First-principles data

DFT-PBEsol predicts that AlCoInNi (space group I4/mmm) has a formation energy per atom of -0.24 eV atom⁻¹.
DFT-PBEsol gives the Cu2NiPt (010) surface (space group Cm) (5.3-Å-thick slab) a total magnetic moment per atom of 0.17 μ_B/atom.
DFT-PBEsol gives the Al2In2N3P (010) surface (space group Cm) (5.3-Å-thick slab) a specific surface energy of 1.20 J m⁻².
DFT-PBE predicts that the Mo3W (110) surface (space group Cmme) (3.9-Å-thick slab) has a workfunction of 4.14 eV.
optB88-vdW gives the N2TiZr (11-20) surface (space group R-3m) (6.3-Å-thick slab) a workfunction of 2.81 eV.
LAK gives Pb substituting for Al in α-LiAlO2 (space group R-3m) (under +1% of biaxial strain in the (0001) plane ({111} on the underlying cubic axes), 1 in 13) (remark: doubtful: it includes the strain energy of another functional's geometry) a substitution energy E_sub of 10.29 eV.
DFT (r2SCAN) gives Cl2CoH4O2 (space group C2/m) a largest local spin magnetic moment μ_spin of 2.664 μB. Experimentally, it has an ordered moment of 3.3 μB (single crystal, for Co, neutron diffraction).
DFT-PBE predicts that Ti_Zr in CWZr (space group P3m1) (1/9 substitution) has a substitution energy E_sub of -0.17 eV.